Task: estimate the PET-OMat-S (machine-learned potential) result for orthorhombic ZrRuSi<sub>2</sub> (zirconium ruthenium silicide) in No. 26.
Answer: volume 16.0 Å³/atom

As measured, NaCl (Fm-3m) has a volume of 21.99 Å³/atom (293 K, diffraction).
Task: estimate the PET-MAD-S 1.6 (machine-learned potential) result for rocksalt common salt in No. 225.
Answer: volume 22.0 Å³/atom

Q: What does WC give for monoclinic HfZrTi<sub>2</sub>Si<sub>3</sub>Ge in No. 6?
A: The volume is 16.2 Å³/atom.

Q: What does DFT-PBEsol give for tetragonal ordered Ta<sub>0.5</sub>Nb<sub>0.5</sub>Te<sub>4</sub> in No. 89?
A: The volume is 28.8 Å³/atom.

Q: What does PET-MAD-S 1.6 (machine-learned potential) give for Bi4SeS3I4 in Pm?
A: The volume is 33.2 Å³/atom.

Q: What does DFT-PBE give for monoclinic BiSb<sub>3</sub>PO<sub>4</sub>Cl in No. 8?
A: The volume is 18.4 Å³/atom.

Q: What does DFT-PBEsol give for YGa3Sc6N10 in Pm?
A: The volume is 11.1 Å³/atom.

Q: What does PET-OMAD-S (machine-learned potential) give for tetragonal Sc<sub>2</sub>Ga<sub>2</sub>YN<sub>5</sub> (scandium gallium yttrium nitride) in No. 119?
A: The volume is 13.6 Å³/atom.